Calculated properties

HSE gives rhombohedral AlRhF6 in R-3, no. 148 (remark: doubtful: it includes the strain energy of another functional's geometry) an energy of mixing from RhF3 and AlF3 in the R-3c structure of 30.10 meV/atom.

revTPSS gives monoclinic Rb2NaInCl4 in P2/m, no. 10 a computed band gap of 3.14 eV.

HSE predicts that tetragonal RuRh4Ti5 in P4/mmm, no. 123 has a formation energy of -0.90 eV/atom.

PET-OMAD-S (machine-learned potential) predicts that TeO2 in C2 has a volume of 14.9 Å³/atom. Experiment gives TeO2 (P41212) a volume of 14.66 Å³/atom (diffraction).

r²SCAN gives rhombohedral NaLaTe2 in R-3m, no. 166 a static dielectric constant of 14.3.

Stillinger-Weber (force field) gives Hg2Zn4S5Se in R3m (-1% biaxial strain in the (0001) plane) a lowest optical phonon at the zone centre (negative if imaginary) of 31.69 cm⁻¹.

MACE-MPA-0 (machine-learned potential) gives Cu3Ir4Pb2 in P-3m1 a formation energy of 0.40 eV/atom.

optB88-vdW gives tetragonal La3FeSb in P4mm, no. 99 a formation energy of -0.47 eV/atom.

MACE-MPA-0 (machine-learned potential) gives NbAg2Au in I4/mmm (remark: doubtful: it relaxed to a cell whose proportions differ from the given one's by over 8%) a lowest optical phonon at the zone centre (negative if imaginary) of 103.0 cm⁻¹.

GGA-PBEsol predicts that HfTaAu in P4/nmm has a bulk modulus of 171 GPa.

r²SCAN gives orthorhombic Y2Sc2AlN5 in Immm, no. 71 a computed band gap of 0.73 eV.

MEAM (force field) predicts that orthorhombic Cr2Mn in Cmcm, no. 63 (+0.8% equibiaxial strain in (010)) (remark: without LO-TO splitting) has a highest zone-center phonon frequency of 247 cm-1.

LDA gives trigonal MgCd7SSe7 in P3m1, no. 156 a volume of 26.7 Å³/atom.

r²SCAN gives Al2STe2 in Imm2 a computed smallest direct gap of 2.933 eV.

GGA-PBEsol gives trigonal Cd6SeTe5 in P3m1, no. 156 a formation energy of -0.40 eV/atom.

HSE gives monoclinic Hg2OTe in Cm, no. 8 (remark: doubtful: it includes the strain energy of another functional's geometry) a formation energy of -0.12 eV/atom.

GGA-PBEsol predicts that monoclinic YAgS2 in C2, no. 5 has a hole mass (harmonic mean over directions) of 0.587 m_e, a shear modulus (Hill average) of 27.29 GPa, a Young's modulus (Hill average) of 73.15 GPa, a Poisson's ratio (Hill average) of 0.340 and a longitudinal speed of sound in a polycrystal of 4.698 km/s.

r2SCAN+SOC gives Co4ZrTaSi4 in Cmmm (+1.6% biaxial strain in the (001) plane) a density of states within about 0.2 eV of the Fermi level of 0.421 states/eV per atom, an energy relative to the unstrained cell of 9.290 meV/atom and a mean in-plane stress, positive in tension of 7.045 GPa.

HSE predicts that monoclinic MoWAu10 in C2/m, no. 12 has a density of states within about 0.4 eV of the Fermi level of 0.311 states/eV per atom, a spin polarisation near the Fermi level of 14.25 % and a largest spin moment on one atom of 3.019 μB.

HSE gives In3Al2SbTe6 in C2/m a density of states within about 0.4 eV of the Fermi level of 0.176 states/eV per atom and an energy of mixing from InSbTe2 and InAlTe2 in the R-3m structure of 10.43 meV/atom.

LDA gives monoclinic In2PSb in C2/m, no. 12 a bulk modulus of 70 GPa.

r2SCAN+SOC predicts that monoclinic TaPd5 in P2/m, no. 10 has a computed band gap of 0.00 eV.

HSE03 predicts that RuCoNiAl3 in P4mm (-2% biaxial strain in the (110) plane) has a computed band gap of 0.00 eV.

LDA gives cubic Hf2LiGa in Fm-3m, no. 225 (same cell size and shape as Hf2CuGa) a computed band gap of 0.00 eV.

PET-OMAD-S (machine-learned potential) gives HfO2 in P42/nmc a bulk modulus of 182 GPa. Experimentally, HfO2 (PbCl2 type, Pnma) has a bulk modulus of 340 GPa.

TM predicts that TaRuAl in Cmcm (remark: doubtful: it includes the strain energy of another functional's geometry) has a formation energy of -0.39 eV/atom.

GGA-PBEsol gives orthorhombic CsScTe2 in Ama2, no. 40 a formation energy of -1.11 eV/atom.

GFN1-xTB (tight binding) predicts that orthorhombic In3P2As in Pmm2, no. 25 has an elastic Debye temperature of 220.3 K.

GGA-PBEsol predicts that cubic HfPtSi in F-43m, no. 216 has a long-wavelength refractive index (mean over directions) of 3.913 and a birefringence (extraordinary less ordinary index) of 0.000.

HSE06+BSE gives M'-yttrium tantalate a binding energy of the lowest direct exciton of 1.141 eV and a refractive index at 589 nm with excitons of 2.187.

GGA-PBEsol predicts that hexagonal HfSe in P-6m2, no. 187 has a bulk modulus of 142 GPa.

GGA-PBEsol gives hexagonal RbY2AgS4 in P-6m2, no. 187 a formation energy of -1.59 eV/atom.